crystal, symmetry, case, theory, remark, result, experiment
TiCrSi2, Imm2, "(100) surface, 8.9 Å film", MACE-MPA-0 (machine-learned potential), -, surface energy per unit area 1.9 J/m^2, -
orthorhombic Cd3ZnS2Se2, Fmm2, -, Stillinger-Weber (force field), -, ΔE_mix vs. P-4m2 Cd2SSe and P-4m2 Zn2SSe 9.567 meV atom⁻¹, -
RbKBa6, P-6m2, -, r2SCAN, -, lattice parameter a 9.246 Å; cell length c 7.662 Å, -
ilmenite NiTiO3, R-3, "Ga substituting for Ni, 1 in 8", r2SCAN, -, total spin moment ms of the cell 13 μ_B; largest local spin magnetic moment μ_spin 1.595 μ_B, -
CdZnS2, P3m1, -, PET-OMAD-S (machine-learned potential), -, atomic volume 22 A^3/atom, -
SiGe7, P3m1, "neutral Si-on-Ge antisite (site 3 of 7), 72-atom cell, Si-rich", PET-OMat-S (machine-learned potential), -, defect formation enthalpy ΔHf 0.0 eV, -
WZ indium(III) phosphide, -, "(11-20) facet, 6.3 Å film", HSE06@PBE, -, calculated bandgap 1.9 eV, "InP (P63mc): band gap = 1.42 eV (nanostructure, 300 K, photoluminescence)"
trigonal B4N3As, P3m1, "C-on-N substitution (site 2 of 3), 16.7% C", GFN1-xTB (tight binding), -, electronic density of states near the Fermi level (within about 0.4 eV) 0.041 states/eV per atom, -
ilmenite-type zinc metastannate, -, "In-on-Sn substitution, 1 in 8", PBE+D3(BJ), -, total spin moment ms of the cell 0.993 μ_B; largest local spin magnetic moment μ_spin 0.087 μ_B, -
rhombohedral Cu4NiCo, R-3m, "neutral vacancy on the Ni sublattice, 24-atom cell, from the pure elements", PBE, -, defect formation enthalpy ΔHf 0.1 eV, -
trigonal CrWS2Se2, P3m1, "As-on-S substitution (next to 3 Cr), under -2% of biaxial strain in the (0001) plane, 1 in 8", PBE+D3(BJ), -, substitution energy E_sub 1.6 eV, -
trigonal GaInAs2, P3m1, "neutral vacancy on the In sublattice (site 1 of 3), 48-atom cell", PBE, doubtful, total spin moment ms of the cell 1.027 μ_B, -
α-stannous oxide, -, "atomically thin sheet, 3 layers", LDA, -, cleaving energy 0.6 J/m^2, -
CuNi3, Pm-3m, "(111) surface, 6.0 Å film", PBEsol, -, work function 5.2 eV, -
BiCaS2F, -, atomically thin sheet, HSE06@PBE, -, calculated bandgap 1.4 eV, -
trigonal Zn3MgO4, P3m1, "(11-20) facet, 4.8 Å film", rigid-ion Morse (force field), -, surface energy per unit area 1.3 J/m^2, -
C15 Ni2Hf, Fd-3m, "Pd-on-Ni substitution, 1 in 16", PBE, -, substitution energy E_sub 0.0 eV, -
orthorhombic Ti2TaC3, Immm, "(010) facet, 4.4 Å film", PBE, -, mean nearest-neighbour distance 2.136 Å; distance between the top and bottom atomic planes of the slab 2.271 Å; shortest interatomic distance 2.087 Å, -
Mo4S3Se4Te, P3m1, "neutral Mo vacancy (site 2 of 4), 48-atom cell", HSE06, "doubtful: the step to a band edge, which was taken from another method's bands, may not hold here", calculated E_LUMO − E_HOMO 0.000 eV, -
monoclinic Ni2GeSi, P2_1, "(001) facet, 4.6 Å film", r2SCAN+rVV10, -, electronic density of states near the Fermi level (within about 0.2 eV) 0.394 states/eV per atom, -
PdSeS, P21/c, "N substituting for S, 1 in 8", rVV10, "doubtful: the moment doesn't fit the electron count, so bands are partly filled on this k-mesh", total spin moment ms of the cell 0.630 μ_B; largest local spin magnetic moment μ_spin 0.195 μ_B, -
t-hafnia, -, "neutral vacancy on the Hf sublattice, under +2.25% of biaxial strain in the (001) plane, 24-atom cell", LDA, -, calculated widest DOS gap near the Fermi level EF 3.633 eV; calculated E_LUMO − E_HOMO 0.000 eV, undoped HfO2 (phase not stated): band gap = 5.5 eV (bulk)
orthorhombic Mo2Nb, Fmmm, "(100) facet, 4.8 Å film", LDA, doubtful: it includes the strain energy of another functional's geometry, surface energy per unit area 3.5 J/m^2, -
Ir3Ge7-type molybdenum antimonide, -, "Sn-on-Sb substitution (7-fold site), 1 in 28", LDA, doubtful, electronic density of states near the Fermi level (within about 0.4 eV) 0.744 states/eV per atom, -
rock-salt lead(II) telluride, Fm-3m, -, PBE, -, atomic volume 35 A^3/atom, volume = 33.73 Å³/atom (diffraction)
tetragonal NiCo3Ta8, P422, -, EAM (force field), -, bulk modulus 162 GPa, -
tetragonal SnSi4C5, I-4m2, "neutral Si on the C site (site 2 of 3), 50-atom cell, from the pure elements", PBE, doubtful: it includes the strain energy of another functional's geometry, defect formation enthalpy ΔHf 3.5 eV, -
monoclinic BiSnSbTe4, C2/m, "neutral Te on the Sn site, 42-atom cell, from the pure elements", LDA, doubtful: it includes the strain energy of another functional's geometry, defect formation enthalpy ΔHf 1.1 eV, -
hexagonal PdCo, P-6m2, "(11-20) facet, 9.3 Å film", PBE, -, total magnetic moment per atom 1.1 μB/atom, -
monoclinic Pt2SSe3, Pm, "Sb-on-Pt substitution (next to 2 S and 4 Se), 1 in 8", PBE, -, electronic density of states near the Fermi level (within about 0.4 eV) 0.254 states/eV per atom, -
monoclinic Ga2InSc3N6, Cm, "Hg-on-In substitution, 1 in 4", PBEsol, -, substitution energy E_sub 3.1 eV, -
Ga5As4Sb, Cm, "neutral As vacancy (site 4 of 4), 30-atom cell, from the pure elements", PBE, doubtful, defect formation enthalpy ΔHf 2.8 eV, -